First-principles data

At the DFT (LDA) level, ordered W0.4Mo0.6 [Fmmm, no. 69] shows a density of states N(E) averaged over approximately EF ± 0.2 eV of 0.551 states/eV per atom.
According to PW91, the (110) surface plane of β-AlCo (18.1 Å film) has a density of states N(E) averaged over approximately EF ± 0.2 eV of 0.479 states/eV per atom.
According to DFT (r2SCAN), VOTe [Cmmm, no. 65] has a density of states N(E) averaged over approximately EF ± 0.2 eV of 0.515 states/eV per atom, a spin polarization ratio near the Fermi energy of 58.28 % and a largest local magnetic moment (spin contribution) of 1.565 Bohr magnetons.
According to rev-vdW-DF2, the (100) surface plane of GaTiSb [Fdd2, no. 43] (5.3 Å film) has a density of states N(E) averaged over approximately EF ± 0.2 eV of 0.814 states/eV per atom.
According to DFT-PBEsol, the (11-20) surface of AgCd [P-6m2] (9.0 Å film) (remark: doubtful) has a density of states N(E) averaged over approximately EF ± 0.2 eV of 0.336 states/eV per atom.
At the PBE+D3(BJ) level, a sheet of CuBr2 [C2/m, no. 12] (3 layers) shows a density of states N(E) averaged over approximately EF ± 0.2 eV of 0.712 states/eV per atom.
According to DFT (r2SCAN), a sheet of 4H-NbSe2 (4 layers) has a density of states N(E) averaged over approximately EF ± 0.2 eV of 0.892 states/eV per atom.
At the RPBE level, the (001) surface plane of BiPb [Fm-3m, no. 225] (6.4 Å film) (remark: doubtful) shows a density of states N(E) averaged over approximately EF ± 0.2 eV of 0.612 states/eV per atom.
At the WC level, a (010) film of NiCu2 (about 11 Å thick, with Ag for the outermost Cu) shows a density of states N(E) averaged over approximately EF ± 0.2 eV of 0.744 states/eV per atom and a spin polarization ratio near the Fermi energy of -25.20 %.
According to PBE+D3(BJ), a sheet of NbFeSe4 [Cm, no. 8] (2 layers) (remark: doubtful) has a density of states N(E) averaged over approximately EF ± 0.2 eV of 0.291 states/eV per atom.
According to r2SCAN+SOC, the (0001) surface plane of Pt3Pa [P6_3/mmc, no. 194] (10.1 Å film) has a density of states N(E) averaged over approximately EF ± 0.2 eV of 0.671 states/eV per atom.
According to DFT-PBEsol, a (001) film of NiSi (about 9 Å thick, with Ru for the outermost Ni) has a density of states N(E) averaged over approximately EF ± 0.2 eV of 0.453 states/eV per atom.
According to DFT-PBEsol, the (11-20) surface plane of VTaC [P3m1, no. 156] (7.5 Å film) has a density of states N(E) averaged over approximately EF ± 0.2 eV of 0.771 states/eV per atom.
At the DFT-PBE level, the (110) surface plane of Al2CuNi [P4/mmm, no. 123] (8.3 Å film) shows a density of states N(E) averaged over approximately EF ± 0.2 eV of 0.376 states/eV per atom.
At the DFT-PBEsol level, PdNiGe2 [Pmn21] shows a density of states N(E) averaged over approximately EF ± 0.2 eV of 0.331 states/eV per atom, a VRH shear modulus G of 53.86 GPa and a polycrystalline Young's modulus (Hill) of 143.7 GPa.
At the DFT (r2SCAN) level, the (010) surface plane of AlCuAg [Imm2, no. 44] (4.8 Å film) shows a density of states N(E) averaged over approximately EF ± 0.2 eV of 0.366 states/eV per atom.
As measured, Ni0.5Pt0.5 (alloy, Fm-3m) has an ordered moment of 0.28 μB (for Ni, magnetic diffuse neutron scattering). According to DFT-PBE, PtNi [R-3m, no. 166] has a density of states N(E) averaged over approximately EF ± 0.2 eV of 1.471 states/eV per atom, a Fermi-surface average of vF of 3.256 10⁵ m/s, a spin polarization ratio near the Fermi energy of -66.07 % and a largest local magnetic moment (spin contribution) of 0.778 Bohr magnetons.
At the DFT-PBEsol level, MoN [I4/mmm] shows a density of states N(E) averaged over approximately EF ± 0.2 eV of 0.446 states/eV per atom and a Fermi-surface average of vF of 4.899 10⁵ m/s.
At the DFT (r2SCAN) level, the (11-20) surface plane of Ga2Y [P6/mmm, no. 191] (12.7 Å film) shows a density of states N(E) averaged over approximately EF ± 0.2 eV of 0.544 states/eV per atom.
At the WC level, the (110) surface of fluorite-type LaH2 [Fm-3m] (9.9 Å film) shows a density of states N(E) averaged over approximately EF ± 0.2 eV of 0.303 states/eV per atom.
According to RPBE, GaInNAs [R3m, no. 160] has a density of states N(E) averaged over approximately EF ± 0.2 eV of 0.281 states/eV per atom.
At the DFT-PBEsol level, Fe [Fm-3m, no. 225] (remark: doubtful) shows a density of states N(E) averaged over approximately EF ± 0.2 eV of 1.626 states/eV per atom and a Fermi-surface average of vF of 3.750 10⁵ m/s.
At the DFT-PBEsol level, the (10-10) surface plane of AuPt [R-3m, no. 166] (5.7 Å film) shows a density of states N(E) averaged over approximately EF ± 0.2 eV of 1.051 states/eV per atom.
At the DFT-PBEsol level, ordered Hf0.5Ti0.5Si2 [Amm2, no. 38] shows a density of states N(E) averaged over approximately EF ± 0.2 eV of 0.231 states/eV per atom.